{"compound": "TaNbRu2", "space_group": "P4/mmm", "system": "(110) surface, 8.7 Å film", "method": "optB86b-vdW", "work function [eV]": 4.8}
{"compound": "intermetallic Au2In3Sn", "space_group": "R-3m, no. 166", "system": "(10-11)-oriented surface, 12.0 Å film", "method": "r2SCAN", "work function [eV]": 4.2}
{"compound": "Co2CSe", "space_group": "Pmn21", "system": "(100) surface, 4.2 Å film", "method": "PBE", "work function [eV]": 5.0}
{"compound": "TaSiC2", "space_group": "R3m, no. 160", "system": "(11-20)-oriented surface, 9.6 Å film", "method": "r2SCAN", "work function [eV]": 4.0}
{"compound": "indium", "system": "(001) film, about 9 Å thick", "method": "r2SCAN", "work function [eV]": 4.1}
{"compound": "ZrHfCN", "space_group": "R3m, no. 160", "system": "(11-20)-oriented surface, 9.7 Å film", "method": "PBEsol", "work function [eV]": 3.3}
{"compound": "hcp copper", "space_group": "P63/mmc, no. 194", "system": "(10-10)-oriented surface, 8.7 Å film", "method": "LDA", "work function [eV]": 5.0, "experiment": "Cu (Fm-3m): work function = 4.65 eV (clean metal electrode)"}
{"compound": "CaSi", "system": "(100) film, about 11 Å thick, with Ba for the outermost Ca", "method": "LDA", "work function [eV]": 2.9}
{"compound": "ordered InSe0.5S0.5", "system": "selenium-site antimony in a sheet, under -1.2% of biaxial strain in its plane, 25% Sb", "method": "PBEsol", "remark": "doubtful", "work function [eV]": 5.6}
{"compound": "TiSiGe", "space_group": "P2/c, no. 13", "system": "(001)-oriented surface, 12.0 Å film", "method": "r2SCAN", "work function [eV]": 4.8}
{"compound": "palladium nickel germanide PdNiGe", "space_group": "Pmn21, no. 31", "system": "(100)-oriented surface, 7.8 Å film", "method": "PBE", "work function [eV]": 4.7}
{"compound": "rocksalt zirconium nitride", "system": "(001)-oriented surface, 6.8 Å film", "method": "r2SCAN", "remark": "doubtful", "work function [eV]": 2.1, "experiment": "ZrN (Fm-3m): work function = 3.9 eV"}
{"compound": "calcium germanide CaGe", "space_group": "Cmcm, no. 63", "system": "(001)-oriented surface, 7.9 Å film", "method": "LDA", "work function [eV]": 3.7}
{"compound": "ordered Ta0.5Nb0.5P", "space_group": "Pc, no. 7", "system": "(010)-oriented surface, 14.1 Å film", "method": "WC", "work function [eV]": 4.0}
{"compound": "yttrium tantalum silicide YTaSi2", "space_group": "Pmc21, no. 26", "system": "(010)-oriented surface, 5.3 Å film", "method": "r2SCAN", "work function [eV]": 3.4}
{"compound": "rutile VO2", "space_group": "P42/mnm", "system": "(001) surface, 5.6 Å film", "method": "LDA", "work function [eV]": 4.8, "experiment": "VO2 (P21/c): work function = 4.81 eV"}
{"compound": "titanium", "space_group": "P6/mmm, no. 191", "system": "(10-10)-oriented surface, 10.6 Å film", "method": "PBEsol", "work function [eV]": 3.6, "experiment": "Ti (P63/mmc): work function = 4.33 eV (clean surface in vacuum)"}
{"compound": "ordered Ta0.5Nb0.5C", "space_group": "P-6m2, no. 187", "system": "(11-20)-oriented surface, 7.4 Å film", "method": "PBEsol+SOC", "work function [eV]": 4.2}
{"compound": "WGeSi", "system": "(100) film, about 8 Å thick, with Pd for the outermost Ge", "method": "PBEsol", "work function [eV]": 4.7}
{"compound": "ordered Sn0.5Ge0.5", "space_group": "Fmmm, no. 69", "system": "(100)-oriented surface, 5.5 Å film", "method": "r²SCAN+SOC", "work function [eV]": 4.1}
{"compound": "Heusler AlRu2Ti", "system": "(110)-oriented surface, 17.0 Å film", "method": "PBE", "work function [eV]": 4.4}
{"compound": "ordered Ba0.5Sr0.5HfSe6", "system": "sheet", "method": "PBE", "remark": "doubtful", "work function [eV]": 6.0}
{"compound": "η-AuSn4", "space_group": "Ccce", "system": "(001) surface, 6.7 Å film", "method": "revPBE", "work function [eV]": 3.8}
{"compound": "4H-niobium diselenide", "space_group": "P-6m2, no. 187", "system": "sheet, 4 layers", "method": "rev-vdW-DF2", "remark": "doubtful: the result may have an error that comes from the set-up or the analysis", "work function [eV]": 5.8, "experiment": "NbSe2 (P63/mmc): work function = 5.9 eV"}